| compound | symmetry | system | functional | remark | calculated electronic band gap [eV] | experimental value |
|---|---|---|---|---|---|---|
| B3N2As | No. 119 | - | GFN1-xTB (tight binding) | - | 3.2 | - |
| ordered CuIn0.5Ga0.5Te2 | No. 82 | - | GAM | doubtful: the gap is so narrow that the bands may be crossed or inverted | 0.1 | CuIn0.5Ga0.5Te2 (alloy, I-42d): band gap 1.27 eV (film, optical absorption) |
| Ta5Al | Cmmm | - | hybrid DFT (HSE06) | - | 0.0 | - |
| ordered ZnSn0.5Si0.5Sb0.5P1.5 | No. 1 | - | SCAN0 | - | 2.2 | - |
| TiSiC2 | No. 115 | -1.5% uniaxial deformation along [110], cell otherwise fixed | DFT-PBEsol | - | 0.3 | - |
| tetragonal rutile SnO2 | - | - | HISS | - | 4.0 | band gap 3.7 eV (rutile) |
| In3AlAs4 | P3m1 | - | AM05 | - | 0.1 | - |
| ordered In0.25Al0.75P0.75As0.25 | No. 25 | ε_biax = +1.5% in the (001) plane | HISS | - | 2.5 | - |
| gamma-P3N5 | - | uniaxial [100] strain of -1% | DFT (r2SCAN) | - | 3.3 | P3N5 (amorphous): optical gap 5.1 eV (film, approximate value) |
| CsRbHOCl | No. 1 | +1.5% (001) biaxial strain, out-of-plane dimension fixed | hybrid DFT (HSE06) | - | 4.6 | - |
| Ge7S2Se2Te3 | No. 166 | - | DFT-PBEsol | doubtful: the gap is so narrow that the bands may be crossed or inverted | 0.0 | - |
| YGaO2Se | No. 99 | - | DD-r2SCANH | - | 2.9 | - |
| Ca2La4Pb2ON | I4/mmm | - | PBEsol+SOC | - | 0.0 | - |
| PbLaKSeTe2 | No. 63 | keeping the PbLaAgSeTe2 lattice | hybrid DFT (HSE06) | - | 1.0 | - |
| ordered In0.75Al0.25P0.75Sb0.25 | No. 160 | shear strain of +2.25% between the [0001] and [11-20] directions | hybrid DFT (HSE06) | - | 0.2 | - |
| IrRhPt10 | No. 139 | ε_biax = -1.5% in the (001) plane | DFT (r2SCAN) | - | 0.0 | - |